In2 N5 Sc2 Y1 (No. 166); DFT-PBE; directional harmonic mean hole mass ⟨1/m_h*⟩⁻¹ 0.421 m₀
Ca1 S4 Sn2 Zn1 (No. 99); rev-vdW-DF2; electronic density of states near the Fermi level (within about 0.2 eV) 0.173 states/eV per atom
Ca1 Mn1 Si1 (No. 129), +1.5% uniaxial strain along [001], other dimensions held; DFT-PBE; electronic density of states near the Fermi level (within about 0.2 eV) 0.713 states/eV per atom; spin polarization near the Fermi level -14.54 %; largest local magnetic moment (spin contribution) 2.067 μ_B [experiment: unstrained Ca1 Mn1 Si1 (P4/nmm): ordered moment = 3.27 μB (powder, for Mn, neutron diffraction)]
Ca1 Fe1 O6 Sc2 (No. 148), on the lattice of CaLa2FeO6; DFT-PBEsol; average nearest-neighbor distance 2.023 Å; ⟨d_NN⟩ (Sc site, 6-fold coordination) 2.168 Å
rhombohedral NaNbO₃ (No. 161), -1.5% uniaxial strain along [0001]; GLLB-SC; calculated bandgap 5.07 eV [experiment: NaNbO3 (Pbcm): optical gap = 3.5 eV (at an unstated temperature, by electron energy-loss spectroscopy, on a polycrystal)]
LiNbO2 (P63/mmc); AM05; directional harmonic mean hole mass ⟨1/m_h*⟩⁻¹ 0.640 m₀
Al4 Ge4 Lu1 Sr1 (No. 10); WC; calculated bandgap 0.00 eV
Pb3C2Ge (Cmc21); DFT-PBEsol; atomic volume 21.8 Å^3/atom
Sr2ZrSnO6 (I4/m); rigid-ion Morse (force field); atomic volume 13.7 Å^3/atom
Sb2 Te3 (No. 62); MACE-MPA-0+D3(BJ) (machine-learned potential) (remark: without LO-TO splitting); highest Γ-point phonon frequency 157 1/cm [experiment: Sb2 Te3 (R-3m): highest zone-centre phonon = 166.4 cm⁻¹ (Raman)]
alpha-GeTe, +1.6% biaxial strain in the (0001) plane; DFT-PBEsol; length of lattice vector a 4.230 Å; c-axis lattice parameter 10.33 Å; density ρ 6.230 g/cm^3; average nearest-neighbor distance 2.853 Å; minimum first-shell coordination distance d_min of Ge 2.853 Å; distance from Ge to its farthest first-shell neighbor 3.138 Å [experiment: unstrained GeTe (R3m): a = 4.173, c = 10.691 Å (300 K, diffraction); unstrained GeTe (rhombohedral, R3m): density = 6.19 g/cm³]
Al1 As4 Ga3 (No. 156), +0.75% uniaxial strain along [0001]; DFT-PBEsol; lowest optical phonon frequency at Γ (imaginary shown as negative) 47.48 1/cm
CoAgAl (F-43m); SevenNet-l3i5 (machine-learned potential) (remark: not the ground state); atomic volume 17.4 Å^3/atom
24R-SiC (No. 160), -1.2% biaxial strain in the (0001) plane; MEAM (force field); atomic volume 10.2 Å^3/atom [experiment: unstrained SiC (24-layer polytype, R3m): volume = 10.37 Å³/atom (diffraction)]
Mo1 Nb1 S8 W2 (No. 156), -2% biaxial strain in the (0001) plane; DFT (LDA); electronic density of states near the Fermi level (within about 0.4 eV) 0.190 states/eV per atom
In6AlGaTe8 (Amm2); DFT-r2SCAN; directional harmonic mean hole mass ⟨1/m_h*⟩⁻¹ 0.373 m₀